When Cs2NaInCl6 in Fm-3m is calculated with hybrid DFT (HSE06), the computed smallest direct gap is 4.58 eV and the computed E_gap with SO coupling is 4.55 eV. Experimentally, Cs2NaInCl6 (Fm-3m) has an optical gap of 4.9 eV (powder, UV-vis absorption).
When triclinic silicon(IV) oxide in P-1 is calculated with r2SCAN+rVV10, the shear modulus G is 16 GPa and the E is 35 GPa. When SiO2 (P3121) is measured, the shear modulus is 44.3 GPa (295 K, Voigt-Reuss-Hill average of measured elastic constants). When SiO2 (amorphous, vitreous) is measured, the Young's modulus is 73 GPa (298 K).
We ran r2SCAN+U on triclinic La3Bi5O12 (lanthanum bismuth oxide) in P1 and found that its bulk elastic modulus is 57 GPa.
When monoclinic Y2FeTiO6 (yttrium iron titanium oxide) in P2_1/c is calculated with DFT (r2SCAN), the magnetic moment is 0.0 μB/atom.
We ran DFT (r2SCAN) on cubic intermetallic Co2TaAl in Fm-3m and found that its ΔEf is -0.5 eV atom⁻¹.
When tetragonal Cs2GeMgTe4 in I-42m is calculated with HSE06+D3, the computed electronic band gap is 1.5 eV.
When tetragonal Al3Cu4Mg8Se16Tl in P-4m2 is calculated with an optimally tuned hybrid (PBE-based), the tuned percentage of short-range HF exchange is 30.1 % and the quadratic spread of the Wannier function used to tune the functional is 0.65 Å².
When orthorhombic BaSb2Te4 in Cmcm is calculated with r2SCAN+rVV10, the mean atomic volume is 35 Å³ per atom.
When Ti2MnFe in Fm-3m (no spin) is calculated with DFT (r2SCAN), the shear modulus G is 87.6 GPa and the E is 229 GPa.
When orthorhombic Cu3La4O6P3Y2 in Cmc2_1 is calculated with DFT (r2SCAN), the mean atomic volume is 17 Å³ per atom.
We ran DFT (r2SCAN) on the (11-22) facet of hexagonal intermetallic YNi2 in P6/mmm (remark: on (11−22), next to Ni and Y) and found that its ΔE‡_diss from CH4(g) (r²SCAN) is 0.69 eV, its r2SCAN E_act for CH4_ads dissociation is 0.92 eV, its TS energy for CH4 bond scission calculated with the r2SCAN meta-GGA is 0.69 eV and its E_ads(dissociated CH4, adjacent fragments, r2SCAN) is -0.61 eV.
We ran r2SCAN+rVV10 on monoclinic CsLi6NaO20Si8 in C2/m and found that its density is 2.64 g/cc, its energy relative to competing phases is 31 meV per atom and its atomization energy per atom is 5.79 eV atom⁻¹.